Simulation summary

Task: estimate the HSE06 result for RuPtNi3Al5 (space group #99).
Answer: N(E) within ~0.2 eV of E_F 0.272 states/eV per atom

Task: estimate the r2SCAN+D3(BJ)-ATM result for a neutral missing P atom (site 3 of 4) in Ga5AlP6 (space group #25) (24-atom simulation cell) (remark: doubtful: the moment doesn't fit the electron count, so bands are partly filled on this k-mesh).
Answer: computed widest DOS gap near the Fermi level E_F 0.454 eV and computed HOMO-LUMO energy gap ΔE_HL 0.000 eV

Q: What does r2SCAN give for a neutral Se-on-Cu antisite defect in Cu2SiSe3 (space group #44) (30-atom simulation cell)?
A: The N(E) within ~0.4 eV of E_F is 0.284 states/eV per atom.

Task: estimate the PBEsol result for the (10-10) surface of Pd2AuZn6 (space group P-62m) (12.7 Å film).
Answer: work function Φ 4.68 eV

Q: What does HSE06@PBE give for Pb4STe3 (100) (space group #12) (21.8 Å thick film)?
A: The CBM depth below vacuum is 4.16 eV.

Q: What does MS-PBEl give for Pt incorporated on the Ir sublattice in IrPd3Al4 (space group #146) (1/4 substitution) (remark: doubtful: it includes the strain energy of another functional's geometry)?
A: The ΔE_sub is -0.76 eV.

Task: estimate the HSE06 result for MgCdHgS3 (space group P3m1).
Answer: computed widest DOS gap near the Fermi level E_F 1.667 eV and computed HOMO-LUMO energy gap ΔE_HL 1.667 eV

Task: estimate the r2SCAN result for a (101)-cut slab of Zr5Ga3 (thickness ~7 Å, Si replacing the outermost Ga atoms).
Answer: N(E) within ~0.2 eV of E_F 0.998 states/eV per atom

Task: estimate the HSE06 result for a neutral missing Au atom (8-fold site) in Au8Ga2Sb (space group #2) (pure-element reservoirs, 33-atom supercell) (remark: doubtful: it includes the strain energy of another functional's geometry).
Answer: formation energy E_f 0.00 eV

Q: What does r2SCAN give for TlCuF3 (100) (space group #140) (5.9 Å thick film)?
A: The surface formation energy is 0.33 J/m².

Experimentally, bulk UO3 (P21) has a band gap of 2.17 eV (experimental value quoted from Idriss).
Task: estimate the r2SCAN result for η-UO3 (100) (13.0 Å thick film).
Answer: computed E_g^dir 2.023 eV

Q: What does r2SCAN+SOC give for Bi incorporated on the Se sublattice in Sr3Sc2Cu2O5Se2 (space group #139) (1/4 substitution) (remark: doubtful: it includes the strain energy of another functional's geometry)?
A: The ΔE_sub is 2.64 eV.

Q: What does AM05 give for the (001) surface of Pd5Al2 (space group C2/c) (3.6 Å film) (remark: doubtful: it includes the strain energy of another functional's geometry)?
A: The surface formation energy is 1.86 J/m².

Q: What does WC give for NiCu5Al4 (010) (space group #8) (8.1 Å thick film)?
A: The work function Φ is 4.53 eV.

Task: estimate the r2SCAN result for Zr4NbPd3 (space group #123).
Answer: cell volume per atom 18.9 Å³/atom

Q: What does r2SCAN give for Ga incorporated on the B sublattice in Fe4CoB2Si (space group #69) (1/8 substitution)?
A: The N(E) within ~0.4 eV of E_F is 0.692 states/eV per atom, the spin polarization ratio near the Fermi energy is -57.75 %, the total magnetization of the cell is 41.36 μ_B and the largest local magnetic moment (spin contribution) is 2.454 μ_B.

Task: estimate the r2SCAN result for MgZnO2 (100) (space group #129) (9.0 Å thick film).
Answer: E_vac − E_VBM 4.81 eV

Task: estimate the PET-MAD-S 1.6 (machine-learned potential) result for Y2TeS (space group #194).
Answer: compression modulus 71 GPa

Task: estimate the r2SCAN result for a neutral missing O atom (next to 1 Ag, 2 Pt and 1 Sc) in ScAgPtO4 (space group #74) (pure-element reservoirs, 28-atom supercell).
Answer: formation energy E_f 2.43 eV

Task: estimate the HSE06 result for Y3AlN (110) (space group #63) (6.8 Å thick film) (remark: doubtful: it includes the strain energy of another functional's geometry).
Answer: surface formation energy 1.09 J/m²

Q: What does LDA give for Ti incorporated on the In sublattice in InAl3P4 (space group #160) (1/4 substitution)?
A: The total magnetization of the cell is 1.001 μ_B and the largest local magnetic moment (spin contribution) is 0.632 μ_B.

Q: What does r2SCAN give for a neutral missing Mn atom in Mn2N (space group #162) (27-atom simulation cell)?
A: The N(E) within ~0.4 eV of E_F is 0.533 states/eV per atom, the spin polarization ratio near the Fermi energy is -4.94 %, the total magnetization of the cell is 42.65 μ_B and the largest local magnetic moment (spin contribution) is 2.749 μ_B.

Task: estimate the HSE06 result for Cd6SeTe5 (space group #1).
Answer: computed widest DOS gap near the Fermi level E_F 1.408 eV and computed HOMO-LUMO energy gap ΔE_HL 1.408 eV

Task: estimate the r2SCAN+rVV10 result for Y substituting for Ca in CaSc2O4 (space group Cmcm) (1 in 6).
Answer: ΔE_sub -0.39 eV